First-principles data

Formula & Symmetry & System & Functional & Remark & Result & observed \\
\hline
ordered Mg0.5Zn0.5S0.75Se0.25 & Cm, No. 8 & Ga-for-Zn substitution (site 2 of 2), +1.6% biaxial strain in the (10-10) plane (indexed on the ordered cell), 12.5% Ga doping & AM05 & doubtful: the moment doesn't fit the electron count, so bands are partly filled on this k-mesh & calculated largest E_g near the Fermi energy 1.216 eV; calculated highest occupied to lowest unoccupied eigenvalue gap 0.000 eV & - \\
CdPb & P-6m2 & - & DFT-PBE & doubtful: it includes the strain energy of another functional's geometry & enthalpy of formation 0.1 eV atom⁻¹ & - \\
AgInS2 (silver indium sulfide) & P3m1, No. 156 & (11-20) facet, film 4.1 angstroms in thickness & DFT (LDA) & - & ionization potential 6.0 eV & - \\
antifluorite K2PtBr6(111) & - & film 6.1 angstroms in thickness & DFT-r2SCAN & - & E_surf 0.1 J/m2 & - \\
Y-Co-Ga compound YCoGa5 & P4/mmm, No. 123 & neutral Co interstitial, 28-atom supercell, elemental reference states & DFT (LDA) & doubtful: it includes the strain energy of another functional's geometry & energy of formation 0.4 eV & - \\
LiAsSe2(010) & Cc, No. 9 & film 10.8 angstroms in thickness & PW91 & - & calculated bandgap 0.8 eV & bulk LiAsSe2 (Cc): band gap = 1.11 eV (powder) \\
ordered Sn0.25Si0.75(100) & Pmn2_1, No. 31 & 4.0 Å film with H-terminated surfaces & DFT-r2SCAN & - & ionization potential 5.2 eV & - \\
corundum-type Ti2O3(0001) & R-3c, No. 167 & film 9.3 angstroms in thickness & DFT-PBEsol & - & avg. NN distance r_NN 1.927 Å; distance between the top and bottom atomic planes of the slab 7.911 Å; minimum interatomic distance 1.819 Å & - \\
ordered In0.25Ga0.75Se0.75S0.25 & P3m1, No. 156 & - & r²SCAN+D3(BJ) & doubtful: it includes the strain energy of another functional's geometry & enthalpy of formation -0.7 eV atom⁻¹ & - \\
MnB2 (manganese boride) & P6/mmm, No. 191 & neutral vacant Mn site, 24-atom cell, B-rich growth conditions & WC & doubtful: it includes the strain energy of another functional's geometry & energy of formation 0.4 eV & - \\
Y2HfO5 & Cmcm & (001) surface, 10.9 Å film & DFT-PBE & - & calculated smallest direct gap 3.227 eV & - \\
CsSc3Au2Te6 (cesium scandium gold telluride) & C2/m, No. 12 & (110) facet, film 12.0 angstroms in thickness & DFT (LDA) & - & ionization potential 5.0 eV & - \\
CoNiSi4 (cobalt nickel silicide) & P4/mmm, No. 123 & (101) facet, film 12.3 angstroms in thickness & DFT-PBEsol & - & work function Φ 4.9 eV & - \\
LiYAlSi2 & Imm2 & (100) surface, 4.0 Å film & DFT-PBEsol & - & work function Φ 3.5 eV & - \\
BaMn2Sb2 (barium manganese antimonide) & I4/mmm, No. 139 & K-for-Ba substitution, 1/5 substitution & DFT-PBE & doubtful: it includes the strain energy of another functional's geometry & ΔE_sub 1.5 eV & - \\
PdSi & Pmmn & (001) surface, 5.0 Å film & PET-OMAD-S (machine-learned potential) & - & E_surf 1.1 J/m2 & - \\